ordered NbW0.5Mo1.5 (Cmm2, orthorhombic) by PBE -> V/N 16.5 Å3/atom
Sc4InAlN6 (C2/m) by r²SCAN -> V/N 11.1 Å3/atom
YGa2 (P6/mmm), -3% uniaxial strain along [0001] by PBEsol -> DOS near EF (about ±0.2 eV) 0.498 states/eV per atom, avg. Fermi velocity vF 5.705 10⁵ m/s
HfN (hafnium(III) nitride) (P6_3/mmc, hexagonal) by SCAN -> DOS near EF (about ±0.2 eV) 0.254 states/eV per atom
NiAs-type titanium monoarsenide (P6_3/mmc, hexagonal), (0001)-plane biaxial strain: +1.6%, cell clamped out of plane by r²SCAN -> mean NN distance 2.630 Å, shortest Ti–neighbor distance in the first coordination shell 2.630 Å, largest Ti–ligand distance in the first coordination shell 2.630 Å
AgAuCu3Al5 (Cm, monoclinic), (100) in-plane biaxial strain of -1% by PBE -> largest Al–ligand distance in the first coordination shell 3.189 Å, lattice strain Δd/d0 of the (100) planes 0.781 %
ordered Si0.5Ge0.5 (Ama2, orthorhombic), +1.6% uniaxial deformation along [100] by PBEsol -> V/N 21.6 Å3/atom
LiFeP (P4/nmm, tetragonal) by PBEsol -> V/N 12.9 Å3/atom
tetragonal caesium superoxide, (001) in-plane biaxial strain of +1% by r²SCAN -> lattice parameter a 4.413 Å, lattice constant c 7.230 Å, mass density 3.890 g/cc, mean NN distance 1.869 Å, lattice strain Δd/d0 of the (001) planes -0.144 %; vs lab value: unstrained CsO2 (I4/mmm): a = 4.469, c = 7.324 Å (295 K, synchrotron X-ray powder diffraction); unstrained CsO2 (tetragonal, I4/mmm): density 3.77 g/cm³ (298 K)
InSbTe2 (I4/mcm, tetragonal) by PBEsol (remark: doubtful) -> DOS near EF (about ±0.2 eV) 0.361 states/eV per atom
Li6NBr3 (Fm-3m, cubic), at 8 gigapascals by PBEsol -> computed direct band gap 2.433 eV
InAlO3 (Cm) by MACE-MPA-0+D3(BJ) (machine-learned potential) -> V/N 11.2 Å3/atom
TiIr2NbO8 (Cmmm, orthorhombic), at 4 gigapascals by PBE -> DOS near EF (about ±0.4 eV) 0.339 states/eV per atom
ordered W0.75Mo0.25O3 (P4mm, tetragonal), (001) in-plane biaxial strain of -1.6% by PBE -> average in-plane normal stress (+ tensile, − compressive) -6.111 GPa
VNi2AlO6 (R3, rhombohedral) by r²SCAN (remark: doubtful) -> mh* (harmonic average over directions) 2.686 m₀
spinel cadmium gallium oxide, -1% uniaxial deformation along [110] by GFN1-xTB (tight binding) -> V/N 12.2 Å3/atom
CsNaBeF4 (P6_3, hexagonal) by SevenNet-0 (machine-learned potential) -> G_VRH 9.58 GPa, VRH-averaged elastic modulus E 25.20 GPa, single-crystal elastic constant C11 32.21 GPa, single-crystal elastic constant C12 19.18 GPa, single-crystal elastic constant C13 15.14 GPa, single-crystal elastic constant C33 41.83 GPa
ordered In0.75Al0.25As (Pm, monoclinic) by PET-OMat-S (machine-learned potential) -> relative energy vs. the Cm ordering with 42% heteroatomic pairs 5.147 meV atom⁻¹
ScZrCo2In (Cmmm, orthorhombic), at 7.5 gigapascals by PBEsol -> DOS near EF (about ±0.2 eV) 0.936 states/eV per atom
La2FeAlO6 (P4/mmm, tetragonal) by HSE03 -> maximum site-projected spin moment 4.208 μB
AuAg3In (R3m, rhombohedral), (0001) in-plane biaxial strain of +0.75% by PBEsol (remark: doubtful) -> DOS near EF (about ±0.2 eV) 0.322 states/eV per atom, strain energy 0.729 meV atom⁻¹
PtPd2RuSi4 (Pm, monoclinic) by SevenNet-l3i5 (machine-learned potential) -> lowest ω_opt(Γ) (< 0 if imaginary) 62.10 cm⁻¹
TaWMo2N4 (P3m1) by PBE -> DOS near EF (about ±0.4 eV) 0.411 states/eV per atom
Ba2HfPbO6 (P4/mmm, tetragonal) by PBE -> lowest ω_opt(Γ) (< 0 if imaginary) 67.53 cm⁻¹
SnS, sheet by PET-OMat-S (machine-learned potential) -> average in-plane Young's modulus Y2D 25.94 N/m
WMoSTe3 (Pmc2_1, orthorhombic), (001) in-plane biaxial strain of +2% by vdW-DF-cx -> effective mass of electrons 0.63 m₀
GeGa4Te7 (P-3m1, trigonal) by WC -> DOS near EF (about ±0.4 eV) 0.453 states/eV per atom
HfSiC2 (P3m1, trigonal) by PBE -> computed direct band gap 1.198 eV
ordered In0.25Ga0.75P (R3m, rhombohedral), (0001)-plane biaxial strain: +3%, cell clamped out of plane by MS2 -> effective mass of electrons 0.13 m₀
HfGeO4 (hafnium germanate) (P-4m2, tetragonal) by PBEsol -> effective mass of electrons 0.24 m₀
RhCu2Al2 (R3m, rhombohedral) by SevenNet-l3i5 (machine-learned potential) -> single-crystal elastic constant C44 48.19 GPa, Hill-averaged Poisson ratio 0.352, polycrystalline longitudinal elastic wave velocity vl 5.582 km/s, isotropic aggregate VS 2.670 km/s, Debye temperature from elastic constants 372.6 K
Li3Ga (Fm-3m, cubic), -0.5% uniaxial deformation along [111] by rev-vdW-DF2 -> DOS near EF (about ±0.2 eV) 0.400 states/eV per atom, avg. Fermi velocity vF 8.058 10⁵ m/s